{"formula": "magnesium telluride (MgTe)", "sg": "#216", "case": "ε_[110] = -1.2%, uniaxial", "experimental value": "unstrained MgTe (wurtzite, P63mc): density = 3.85 g/cm³", "xc": "r2SCAN", "ρ [g/cm³]": 3.758, "mean nearest-neighbor separation [Å]": 2.791, "shortest Te nearest-neighbour distance [Å]": 2.791, "longest Te bond length in the first coordination shell [Å]": 2.796, "mean transverse normal strain [%]": 0.389}
{"formula": "Ti-W compound Ti4W", "sg": "#166", "xc": "r2SCAN", "ρ [g/cm³]": 7.451, "mean nearest-neighbor separation [Å]": 2.626, "lattice constant a [Å]": 4.582, "unit-cell parameter c [Å]": 13.80, "average Ti-site bond length (14 nearest neighbors) [Å]": 2.980}
{"formula": "Pd2PtS4SeTe", "sg": "#1", "xc": "r²SCAN+D3(BJ)", "ρ [g/cm³]": 7.184, "mean nearest-neighbor separation [Å]": 2.436, "lattice constant a [Å]": 6.120, "b-axis lattice constant [Å]": 6.130, "unit-cell parameter c [Å]": 6.135, "average distance between Pt and its 6 nearest neighbours [Å]": 2.462}
{"formula": "ordered Rb2S0.5Se0.5", "sg": "#166", "xc": "rVV10", "ρ [g/cm³]": 3.076, "mean nearest-neighbor separation [Å]": 3.372, "lattice constant a [Å]": 5.571, "unit-cell parameter c [Å]": 27.29, "average Rb-site bond length (3 nearest neighbors) [Å]": 3.396}
{"formula": "Cu-Mg-Al compound Cu6MgAl", "sg": "#225", "xc": "r2SCAN", "ρ [g/cm³]": 7.213, "mean nearest-neighbor separation [Å]": 2.601, "lattice constant a [Å]": 7.358, "average Cu-site bond length (12 nearest neighbors) [Å]": 2.601}
{"formula": "Mo5W", "sg": "C2/m", "xc": "PBEsol", "ρ [g/cm³]": 11.93, "mean nearest-neighbor separation [Å]": 2.713, "lattice constant a [Å]": 9.915, "b-axis lattice constant [Å]": 3.131, "unit-cell parameter c [Å]": 6.270, "∠(a, c) of the conventional cell [degrees]": 108.4}
{"formula": "OSbTaY", "sg": "#129", "xc": "PBEsol", "ρ [g/cm³]": 8.883, "mean nearest-neighbor separation [Å]": 2.533, "lattice constant a [Å]": 3.962, "unit-cell parameter c [Å]": 9.709, "average Y-site bond length (4 nearest neighbors) [Å]": 2.247}
{"formula": "AgTlGeCl6", "sg": "P312", "xc": "r2SCAN", "ρ [g/cm³]": 3.798, "mean nearest-neighbor separation [Å]": 2.462, "lattice constant a [Å]": 6.703, "unit-cell parameter c [Å]": 6.714, "average Cl-site bond length (first coordination sphere) [Å]": 2.320}
{"formula": "SSe5Sn7Te", "sg": "#160", "xc": "PBEsol", "ρ [g/cm³]": 6.196, "mean nearest-neighbor separation [Å]": 2.958, "lattice constant a [Å]": 4.222, "unit-cell parameter c [Å]": 72.15, "average Sn-site bond length (first coordination sphere) [Å]": 2.971}
{"formula": "copper aluminum fluoride (CuAlF5)", "sg": "#71", "xc": "HSE06", "ρ [g/cm³]": 3.821, "mean nearest-neighbor separation [Å]": 1.804, "lattice constant a [Å]": 3.562, "b-axis lattice constant [Å]": 6.203, "unit-cell parameter c [Å]": 7.300, "average Cu-site bond length (2 nearest neighbors) [Å]": 1.848}
{"formula": "AgB2KO4", "sg": "#8", "xc": "PBEsol", "ρ [g/cm³]": 3.192, "mean nearest-neighbor separation [Å]": 1.683, "lattice constant a [Å]": 11.26, "b-axis lattice constant [Å]": 4.048, "unit-cell parameter c [Å]": 5.847, "∠(a, c) of the conventional cell [degrees]": 114.7}
{"formula": "Ta-Nb-V compound Ta4Nb2V", "sg": "#65", "xc": "r2SCAN", "ρ [g/cm³]": 12.90, "mean nearest-neighbor separation [Å]": 2.666, "lattice constant a [Å]": 5.141, "b-axis lattice constant [Å]": 8.848, "unit-cell parameter c [Å]": 5.437, "average distance between V and its 4 nearest neighbours [Å]": 2.558}
{"formula": "Rb-K-Li-Bi compound RbKLiBi", "sg": "#11", "xc": "HSE06", "ρ [g/cm³]": 3.583, "mean nearest-neighbor separation [Å]": 3.226, "lattice constant a [Å]": 6.842, "b-axis lattice constant [Å]": 6.478, "unit-cell parameter c [Å]": 7.297, "∠(a, c) of the conventional cell [degrees]": 102.6}
{"formula": "Ru2Si3", "sg": "I4/mmm", "experimental value": "Ru2Si3 (orthorhombic, Pbcn): density = 6.96 g/cm³ (X-ray density)", "xc": "r2SCAN", "ρ [g/cm³]": 7.382, "mean nearest-neighbor separation [Å]": 2.507, "lattice constant a [Å]": 3.115, "unit-cell parameter c [Å]": 13.28, "average Si-site bond length (14 nearest neighbors) [Å]": 2.735}
{"formula": "Ba2AgCuSb2", "sg": "P-6m2", "xc": "PBEsol", "ρ [g/cm³]": 6.512, "mean nearest-neighbor separation [Å]": 2.984, "lattice constant a [Å]": 4.682, "unit-cell parameter c [Å]": 9.262, "average Ag-site bond length (3 nearest neighbors) [Å]": 2.703}
{"formula": "AsInO3", "sg": "#33", "xc": "r2SCAN", "ρ [g/cm³]": 6.135, "mean nearest-neighbor separation [Å]": 1.884, "lattice constant a [Å]": 6.082, "b-axis lattice constant [Å]": 5.275, "unit-cell parameter c [Å]": 8.023, "average As-site bond length (6 nearest neighbors) [Å]": 2.301}
{"formula": "NbV2S3", "sg": "R32", "xc": "r2SCAN", "ρ [g/cm³]": 5.720, "mean nearest-neighbor separation [Å]": 2.409, "lattice constant a [Å]": 5.556, "unit-cell parameter c [Å]": 9.481, "average distance between Nb and its 6 nearest neighbours [Å]": 2.455, "average distance between V and its 6 nearest neighbours [Å]": 2.425}
{"formula": "ordered Mg0.75Cd0.25Te", "sg": "#215", "xc": "r2SCAN", "ρ [g/cm³]": 4.230, "mean nearest-neighbor separation [Å]": 2.804, "lattice constant a [Å]": 6.488, "average distance between Cd and its 4 nearest neighbours [Å]": 2.843, "average distance between Mg and its 4 nearest neighbours [Å]": 2.799}
{"formula": "Cu6SeS3", "sg": "R3", "xc": "r2SCAN", "ρ [g/cm³]": 5.957, "mean nearest-neighbor separation [Å]": 2.330, "lattice constant a [Å]": 6.014, "unit-cell parameter c [Å]": 14.86, "average distance between S and its 6 nearest neighbours [Å]": 2.367, "average distance between Se and its 6 nearest neighbours [Å]": 2.474}
{"formula": "SrPtSi3", "sg": "I4mm", "experimental value": "a = 4.313 Å (X-ray powder diffraction)", "xc": "PBEsol", "ρ [g/cm³]": 6.710, "mean nearest-neighbor separation [Å]": 2.577, "lattice constant a [Å]": 4.299, "unit-cell parameter c [Å]": 9.825, "average Pt-site bond length (5 nearest neighbors) [Å]": 2.421}
{"formula": "Mg-Ta-Ir compound MgTaIr2", "sg": "#123", "xc": "r2SCAN", "ρ [g/cm³]": 15.68, "mean nearest-neighbor separation [Å]": 2.729, "lattice constant a [Å]": 3.006, "unit-cell parameter c [Å]": 6.909, "average Ir-site bond length (14 nearest neighbors) [Å]": 2.918}
{"formula": "gold calcium bismuth antimonide (Au4Ca4BiSb3)", "sg": "#215", "xc": "r2SCAN", "ρ [g/cm³]": 8.037, "mean nearest-neighbor separation [Å]": 2.929, "lattice constant a [Å]": 6.801, "average distance between Bi and its 4 nearest neighbours [Å]": 2.992, "average distance between Sb and its 4 nearest neighbours [Å]": 2.929}
{"formula": "Nb2TiAu2", "sg": "I4/mmm", "xc": "r2SCAN", "ρ [g/cm³]": 11.97, "mean nearest-neighbor separation [Å]": 2.823, "lattice constant a [Å]": 3.378, "unit-cell parameter c [Å]": 15.26, "average Ti-site bond length (14 nearest neighbors) [Å]": 3.013}
{"formula": "Al2GeTe", "sg": "#122", "xc": "r2SCAN", "ρ [g/cm³]": 3.944, "mean nearest-neighbor separation [Å]": 2.524, "lattice constant a [Å]": 5.983, "unit-cell parameter c [Å]": 11.96, "average Te-site bond length (4 nearest neighbors) [Å]": 2.748}